compound	space group	system	method	remark	result	measured
MgMnO2	P4/mmm	-	PET-OMat-S (machine-learned potential)	not the ground state	volume 11 Å³ per atom	-
NaLiCdO2	C2/m	-	r2SCAN	doubtful	hole mass (harmonic mean over directions) 0.940 m_e	-
CuGaSeTe	I212121	+2.4% biaxial strain in the (100) plane	PBEsol0	-	computed smallest direct gap 1.506 eV	CuGaSeTe (I-42d): band gap 1.5 eV (film, optical transmittance and reflectance)
LuCo2Ge2	I4/mmm	-3% uniaxial strain along [001]	r2SCAN	-	mean transverse strain 1.023 %	-
BaAu3B2	P6/mmm	-	TM	-	density of states within about 0.2 eV of the Fermi level 0.384 states/eV per atom	-
Ni3Ag	Pm-3m	-	r2SCAN	-	density of states within about 0.2 eV of the Fermi level 1.002 states/eV per atom; mean Fermi velocity 3.247 10⁵ m/s; spin polarisation near the Fermi level -70.77 %; largest spin moment on one atom 0.621 μB	-
Hf2TiSi6	C222	-	PBEsol	-	density of states within about 0.2 eV of the Fermi level 0.390 states/eV per atom; shear modulus (Hill average) 110.7 GPa; Young's modulus (Hill average) 266.4 GPa; Poisson's ratio (Hill average) 0.203; longitudinal speed of sound in a polycrystal 6.524 km/s; transverse speed of sound in a polycrystal 3.983 km/s	-
GaAlP2	P-4m2	-	PBEsol	-	volume 20 Å³ per atom	-
Be4Si3CN8	C2	-1.2% uniaxial strain along [001]	HSE06	-	computed band gap 4.9 eV	-
Zn2Mg2SeTe3	R3m	under uniaxial strain of +2% in the [11-20] direction	GW (G0W0@r²SCAN)	-	computed band gap 2.7 eV	-
NaTlZnS2	C2/m	-	BEEF-vdW	-	energy of formation -0.8 eV per atom	-
stannite silver zinc tin sulfide	-	+0.5% biaxial strain parallel to (001)	PET-OMAD-S (machine-learned potential)	-	volume 22 Å³ per atom	-
Ca2MoCuN2	Pmmm	-	r2SCAN	-	energy of formation -0.4 eV per atom	-
KNbSe2	P63/mmc	-	PBEsol	-	computed smallest direct gap 1.231 eV	-
V4WRu	Cmmm	-	PBEsol	-	density of states within about 0.2 eV of the Fermi level 0.500 states/eV per atom	-
RuNiIr	I4mm	-	PBEsol	-	resistivity at 300 K 11 μΩ cm	-
FeRh2In	P4/mmm	under 6 GPa	vdW-DF2	-	net moment 1.1 μB per atom	-
Y5GaN6	P2/m	-	HSE06	-	computed band gap 1.4 eV	-
Ca2MgAsSb	Cmc21	under 4 GPa	revM11	-	computed smallest direct gap 6.272 eV	-
AlGaPN	I-4m2	-	PET-OMAD-S (machine-learned potential)	-	energy of formation 0.0 eV per atom	-
NbIrTiAl	F-43m	-	HISS	not the ground state	lowest optical phonon at the zone centre (negative if imaginary) 177.2 cm⁻¹	-
MoNiAs	P-62m	-	PBEsol+DMFT	-	largest lasting moment of a d shell in the paramagnet 0.208 μB; largest instantaneous moment of a d shell 1.794 μB; mass enhancement of the quasiparticles 1.223	-
MgCd2HgSe4	Pmm2	-	rMS-RPBEl	-	energy of formation -0.6 eV per atom	-
ZnCdSi2As4	I-4	-	HLE16	-	hole mass (harmonic mean over directions) 0.206 m_e	-